Simulation summary

MgGa (P-6m2) by TPSS => calculated E_gap 0.0 eV
AgAl2B6 (P6/mmm) by HSE06 hybrid DFT => calculated E_gap 0.0 eV
TiNbMoAl (P4mm), +5.4% shear deformation between [001] and [110] by GGA-PBEsol => minimum optical phonon frequency ω_min at the Γ point (imaginary modes negative) 155.5 1/cm
SnSi3 (R3m), +0.8% biaxial strain in the (0001) plane by DFT-LDA => calculated E_gap 0.2 eV
MgLaAuGa (F-43m) by SCAN (remark: doubtful) => electronic DOS in a window of about ±0.2 eV centered on the Fermi energy 0.410 states/eV per atom
SrAg2GaGe (Imm2) by HSE06 hybrid DFT => electronic DOS in a window of about ±0.2 eV centered on the Fermi energy 0.328 states/eV per atom
ordered TaTiGe0.5Si0.5 (P4mm) by r2SCAN meta-GGA => atomic volume 16 Å³ per atom
Hf2RhAu3 (P4mm), +0.5% uniaxial strain parallel to [110] by DFT-LDA => electronic DOS in a window of about ±0.2 eV centered on the Fermi energy 0.450 states/eV per atom, elastic strain energy 0.359 meV/atom, uniaxial stress (tension positive) 1.413 GPa
NaBeN (P6_3/mmc) by DFT-LDA => calculated minimum vertical band gap 1.230 eV
Ca2ScWO6 (C2/m) by BEEF-vdW => electronic DOS in a window of about ±0.4 eV centered on the Fermi energy 0.412 states/eV per atom
LiIn2SbS2 (I-4m2) by PET-OMat-S (machine-learned potential) => heat of formation -0.6 eV per atom
La2NiSn (R3m) by PBEsol+DMFT => calculated E_gap 0.0 eV
CaZn3Se3Te (R3m) by GGA-PBEsol (remark: without LO-TO splitting) => highest phonon wavenumber at q = 0 (without LO–TO splitting) 258 1/cm
ordered Ga0.5Al0.5BN2 (Cm) by SevenNet-l3i5 (machine-learned potential) => atomic volume 8 Å³ per atom
Pb4Cd2S3Se3 (C2/m) by r2SCAN meta-GGA => heat of formation -0.7 eV per atom
alpha-cristobalite silica by HSE06+BSE => exciton binding energy (lowest direct state) 1.236 eV, n(589 nm) with excitonic effects 1.543; vs lab value: refractive index = 1.484 (low-cristobalite, at 589 nm, 298 K, synthetic, mean index, white light, immersion); SiO2 (α-quartz, P3121): exciton binding energy = 0.6 eV (single crystal, approximate, absorption edge minus first exciton peak)
ZnAu2Al (P4/mmm), on the lattice of MgAu2Al by HISS+SOC => calculated E_gap 0.0 eV
GaAl2P2Sb (I-4m2), pressure: 2 GPa by TM => atomic volume 22 Å³ per atom
V4SnC2Se (P-6m2) by HSE06 hybrid DFT => electronic DOS in a window of about ±0.2 eV centered on the Fermi energy 0.477 states/eV per atom
Li2HgSiS2Se2 (Fmm2) by PET-MAD-S 1.6+D3(BJ) (machine-learned potential) (remark: without LO-TO splitting) => highest phonon wavenumber at q = 0 (without LO–TO splitting) 495 1/cm
quicklime (F-43m) by GGA-PBEsol (remark: without LO-TO splitting) => highest phonon wavenumber at q = 0 (without LO–TO splitting) 382 1/cm; vs lab value: CaO (Fm-3m): highest zone-centre phonon = 295 cm⁻¹ (infrared dielectric response)
ordered Ga0.75Al0.25Sb0.5As0.5 (Pm) by LAK (remark: doubtful: it includes the strain energy of another functional's geometry) => heat of formation -0.3 eV per atom
MgCdZnSe3 (Cm) by HISS => calculated E_gap 2.8 eV
SrLa2CSn (P4/mmm) by r2SCAN meta-GGA => atomic volume 29 Å³ per atom
Pr2CuNi3B4 (C222) by PET-OMat-S (machine-learned potential) (remark: without LO-TO splitting) => highest phonon wavenumber at q = 0 (without LO–TO splitting) 557 1/cm
CsK2AsO4 (I-42m), pressure: 2.5 GPa by GGA-PBEsol => minimum optical phonon frequency ω_min at the Γ point (imaginary modes negative) 56.69 1/cm, average high-frequency dielectric constant 2.802, orientationally averaged refractive index in the long-wavelength limit 1.674, optical birefringence (extraordinary minus ordinary) 0.000
HfAu2 (I4/mmm) by r2SCAN+rVV10 => heat of formation -0.6 eV per atom
ordered In0.2Ga0.2Al0.6Sb (Imm2) by r2SCAN meta-GGA => electron effective mass m* 0.09 m0
B5P3AsSb (R3m) by r2SCAN+rVV10 => heat of formation -0.2 eV per atom
HfVSnS6 (R3) by rVV10 (remark: without LO-TO splitting) => highest phonon wavenumber at q = 0 (without LO–TO splitting) 340 1/cm
RbCdIrBrCl5 (P1) by HISS => atomic volume 31 Å³ per atom
Ag3NbS2TeSe (Cm), under biaxial strain of +2% in the (001) plane by r2SCAN meta-GGA => a-axis length 8.582 angstrom, b-axis length 9.218 angstrom, cell parameter along the c axis 6.118 angstrom, ρ 4.722 g/cm³, average nearest-neighbor distance ⟨dNN⟩ 2.478 angstrom, smallest first-neighbour distance of tellurium 2.733 angstrom